DFT results

Task: estimate the MN15-L result for Cd1 Mg1 P4 Sn2 in I4̄.
Answer: electron effective mass m* 0.19 m_0

When Nb3 Pb1 (Pm-3n) is measured, the volume is 18.96 Å³/atom (diffraction).
Q: What does HSE06 give for Nb3 Pb1 in Cmcm?
A: The cell volume per atom is 19.2 Å^3/atom.

Task: estimate the WC result for Co2 Ga1 Ge1 in Fm3̄m (biaxial ε∥ = +4.5%, (001) plane).
Answer: mean density of states in a window of roughly ±0.2 eV centred on EF 0.536 states/eV per atom, mean magnitude of the group velocity on the Fermi surface 3.499 10⁵ m/s, degree of spin polarisation around EF 15.19 % and largest single-site spin moment (m_max) 0.628 Bohr magnetons

In the lab, Nb1 Ru3 (phase not stated) shows a band gap of 0 eV (a metal, no gap).
Task: estimate the HSEsol+SOC result for Nb1 Ru3 in P6₃/mmc.
Answer: calculated electronic band gap 0.00 eV

Task: estimate the r²SCAN result for Br1 I1 O1 Rb4 in I4mm.
Answer: wavenumber of the lowest-lying optical phonon at the Brillouin zone centre (negative if imaginary) 28.93 cm^-1

Task: estimate the SCAN+rVV10 result for C2 Ta2 Ti1 in Immm.
Answer: mean density of states in a window of roughly ±0.2 eV centred on EF 0.426 states/eV per atom

Q: What does HSE06 give for Hg1 S1 Se2 Te1 Zn3 in Pmm2?
A: The electron effective mass m* is 0.11 m_0.

Task: estimate the rigid-ion Morse (force field) result for BaGeO3 in R-3 (-0.5% biaxial strain in the (11-20) plane).
Answer: strain energy 0.499 meV atom⁻¹ and mean in-plane normal stress in the tension-positive convention -1.139 GPa

Q: What does PBEsol give for C3 Hf2 N1 Nb2 in Pmmm?
A: The compression modulus is 281 GPa.

Task: estimate the HSE06 result for HfSi2GeO8 in Cmmm.
Answer: calculated lowest direct band-gap energy E_dir 5.108 eV

Q: What does SevenNet-0 (machine-learned potential) give for Al2 Cr3 Fe2 Re1 in Fmmm?
A: The Debye temperature from elastic constants is 446.9 K.

Q: What does r²SCAN give for In2 La3 Zn1 in P4/mmm (+2.25% (001) biaxial strain, out-of-plane dimension fixed)?
A: The calculated electronic band gap is 0.00 eV.

Task: estimate the HSE06 result for ZrAuCu4 in F-43m (-0.8% biaxial strain in the (111) plane).
Answer: cell volume per atom 13.9 Å^3/atom

Task: estimate the r²SCAN result for Co3 Ti4 W1 in P4/mmm (remark: without LO-TO splitting).
Answer: highest-frequency Γ mode without LO–TO splitting 333 cm^-1

Task: estimate the LDA result for As4 Ca3 P2 Sr3 in P6̄2m.
Answer: calculated electronic band gap 0.00 eV

Q: What does PET-OMAD-S+D3(BJ) (machine-learned potential) give for Cl1 F4 N1 O1 in I4cm (under an applied pressure of 3 GPa)?
A: The cell volume per atom is 12.7 Å^3/atom.

Q: What does r²SCAN give for Cd1 Mg2 Te3 in Cmc2₁?
A: The mean electronic dielectric constant ε∞ is 5.595 and the orientationally averaged refractive index in the long-wavelength limit is 2.365.

Q: What does SCAN give for Bi2 Mn1 O6 in P3̄1m (remark: not the ground state; doubtful: it includes the strain energy of another functional's geometry)?
A: The E_f is -1.09 eV/atom.

Q: What does HSE06 give for SrPb5Te6 in C2/m (+4.5% biaxial strain in the (010) plane)?
A: The calculated electronic band gap is 1.48 eV.

Q: What does r²SCAN give for Hf2TiFe6Sn3 in Immm?
A: The average bond length from Hf to its 8 closest atoms is 2.661 Å.

Task: estimate the HSEsol+SOC result for Al3 Au5 Cu1 Zr3 in Imm2.
Answer: cell volume per atom 17.0 Å^3/atom

Q: What does SOGGA11 give for Fe6 In5 Pb1 in Immm?
A: The magnetic moment is 0.96 μ_B/atom.

In the lab, NbSi2 (P6422) shows a density of 5.45 g/cm³ (pycnometric, pycnometry) and a = 4.785, c = 6.576 Å (CrSi2 type (C40), X-ray diffraction).
Q: What does r²SCAN give for C40 NbSi₂?
A: The mass density is 5.667 g/cm^3, the mean nearest-neighbor separation is 2.576 Å, the lattice constant a is 4.796 Å, the cell length c is 6.578 Å and the average of the 10 shortest interatomic distances from the Nb site is 2.707 Å.

Task: estimate the PBEsol result for WCu3 in Pm-3m (on the lattice of WRu3).
Answer: mean density of states in a window of roughly ±0.2 eV centred on EF 1.617 states/eV per atom, mean magnitude of the group velocity on the Fermi surface 1.939 10⁵ m/s, degree of spin polarisation around EF -30.17 %, largest single-site spin moment (m_max) 0.640 Bohr magnetons, ħω_p (directional average) 4.133 eV and ρ0λ averaged over transport directions 8.014 10⁻¹⁶ Ω m²

Task: estimate the HSE06 result for Au5 Ta1 in P4/mmm.
Answer: calculated electronic band gap 0.00 eV

Q: What does PET-OMAD-S (machine-learned potential) give for Hg3 S5 Se3 Zn5 in P3m1 (+2.4% (0001) biaxial strain, out-of-plane dimension fixed) (remark: without LO-TO splitting)?
A: The highest-frequency Γ mode without LO–TO splitting is 309 cm^-1.

Q: What does HSE06 give for Bi1 Ga2 Rh4 Sb1 V4 in I4̄?
A: The calculated lowest direct band-gap energy E_dir is 1.164 eV.

Task: estimate the rVV10 result for Br2 Ga1 I1 in P1̄ (under an applied pressure of 8 GPa).
Answer: cell volume per atom 26.4 Å^3/atom

Task: estimate the MS-PBEl result for Ba1 Pd1 Sn1 in P6₃/mmc (in the unit cell of BaCuSn).
Answer: mean density of states in a window of roughly ±0.2 eV centred on EF 0.938 states/eV per atom

Q: What does CHGNet 0.3.0+D3(BJ) (machine-learned potential) give for 3R-MoSe2 in R3m (-3% uniaxial strain along [11-20])?
A: The cell volume per atom is 19.6 Å^3/atom.

Q: What does PBEsol give for Cu1 S4 V2 in Imm2 (under an applied pressure of 10 GPa)?
A: The mean density of states in a window of roughly ±0.2 eV centred on EF is 0.586 states/eV per atom.

Q: What does PBEsol+DMFT give for FeAu5 in Cmmm?
A: The largest lasting magnetic moment of any d shell in the paramagnetic regime is 2.833 Bohr magnetons and the largest unscreened (instantaneous) d-shell local moment is 2.901 Bohr magnetons.